{"formula": "FePd2Cu", "sg": "P4/mmm", "case": "+0.75% uniaxial strain along [001]", "xc": "DFT-PBEsol", "computed band gap [eV]": 0.00}
{"formula": "o-hafnia", "sg": "Pca2_1", "case": "at 2.5 GPa", "experiment": "HfO2 (phase not stated) at ambient pressure: smallest direct gap 5.9 eV", "xc": "DFT-HSE06", "computed smallest direct gap [eV]": 6.318}
{"formula": "YCu4Si2", "sg": "I4/mmm", "xc": "r2SCAN+SOC", "volume [Å³ per atom]": 13.9}
{"formula": "SrCdBiF", "sg": "P4/nmm", "case": "+2% uniaxial strain along [110]", "xc": "DFT-PBEsol", "computed smallest direct gap [eV]": 0.384}
{"formula": "HfSnO4", "sg": "Pmmm", "xc": "DFT-PBEsol", "elastic Debye temperature [K]": 498.0}
{"formula": "Mg5Ga", "sg": "R32", "xc": "DFT-PBEsol", "density of states within about 0.2 eV of the Fermi level [states/eV per atom]": 0.413, "Drude plasma energy (mean over directions) [eV]": 6.407, "Drude plasma energy (in the basal plane) [eV]": 6.148, "Drude plasma energy (along c) [eV]": 6.897, "resistivity times mean free path, ρλ (mean over directions) [10⁻¹⁶ Ω m²]": 11.67, "resistivity times mean free path, ρλ (in the basal plane) [10⁻¹⁶ Ω m²]": 12.48}
{"formula": "In5Ga2As3Bi4", "sg": "R3m", "xc": "DFT-PBEsol", "computed band gap [eV]": 0.00}
{"formula": "Li4CdN2", "sg": "R-3m", "xc": "DFT-PBEsol", "energy of formation [eV per atom]": -0.33}
{"formula": "CZTS", "sg": "P-42m", "case": "-2.4% biaxial strain in the (001) plane", "experiment": "unstrained Cu2ZnSnS4 (I-4): volume 20.02 Å³/atom (293 K, diffraction)", "xc": "DFT-PBEsol", "volume [Å³ per atom]": 19.0}
{"formula": "Ga3P2As", "sg": "C222", "xc": "OFR2", "remark": "doubtful: it includes the strain energy of another functional's geometry", "energy of formation [eV per atom]": -0.44}
{"formula": "ZrGa7", "sg": "Fm-3m", "xc": "PET-MAD-S 1.6 (machine-learned potential)", "lowest optical phonon at the zone centre (negative if imaginary) [cm⁻¹]": 46.37}
{"formula": "CaVSb2", "sg": "R3m", "xc": "DFT-r2SCAN", "density [g/cm³]": 5.294, "mean distance to the nearest neighbour [Å]": 2.871, "lattice constant a [Å]": 4.270, "lattice constant c [Å]": 19.94, "mean distance from the V site to its 6 nearest neighbours [Å]": 2.789}
{"formula": "Mg2Cd2Zn2Te5Se", "sg": "Pm", "xc": "DFT-r2SCAN", "hole mass (harmonic mean over directions) [m_e]": 0.322, "highest zone-centre vibration of the computed cell [cm⁻¹]": 279.3, "energy of mixing from MgCdZnTe3 and MgCdZnSe3 in the R3m structure [meV/atom]": -9.770}
{"formula": "CoZnSb", "sg": "F-43m", "xc": "HISS", "density of states within about 0.2 eV of the Fermi level [states/eV per atom]": 0.450, "mean Fermi velocity [10⁵ m/s]": 8.813}
{"formula": "CrC2", "sg": "P6_422", "xc": "DFT (LDA)", "remark": "doubtful: it includes the strain energy of another functional's geometry", "energy of formation [eV per atom]": 1.13}
{"formula": "ordered Rb0.5Li0.5Cl", "sg": "P4/nmm", "case": "+0.8% uniaxial strain along [001]", "xc": "DD-r2SCANH+SOC", "computed band gap [eV]": 8.36}
{"formula": "NbRh", "sg": "P4/mmm", "case": "-0.8% biaxial strain in the (100) plane", "xc": "SevenNet-l3i5 (machine-learned potential)", "remark": "without LO-TO splitting", "top optical phonon [cm⁻¹]": 165}
{"formula": "ScInSb2Te6", "sg": "R3m", "case": "on the lattice of ScBiSb2Te6", "xc": "rVV10", "remark": "without LO-TO splitting", "top optical phonon [cm⁻¹]": 205}
{"formula": "ordered Al0.25Ga0.75Sb0.75As0.25", "sg": "Pm", "xc": "DFT-PBEsol", "bulk modulus [GPa]": 55}
{"formula": "ordered CdPbS0.5Se1.5", "sg": "P3m1", "xc": "DFT-r2SCAN", "computed band gap [eV]": 1.38}
{"formula": "stannous fluoride", "sg": "C2/m", "xc": "rVV10", "remark": "without LO-TO splitting", "top optical phonon [cm⁻¹]": 365}
{"formula": "BaLa2Ir", "sg": "R3m", "xc": "DFT-r2SCAN", "elastic Debye temperature [K]": 116.7}
{"formula": "MgGa5", "sg": "R32", "xc": "DFT-PBEsol", "resistivity from phonons at 300 K (in the basal plane) [μΩ cm]": 17.49, "resistivity from phonons at 300 K (along c) [μΩ cm]": 17.10, "electron-phonon coupling constant λ": 1.485, "electrons' mean free path at 300 K [nm]": 4.232}
{"formula": "titanium difluoride", "sg": "R3m", "xc": "r2SCAN+rVV10", "computed band gap [eV]": 1.56}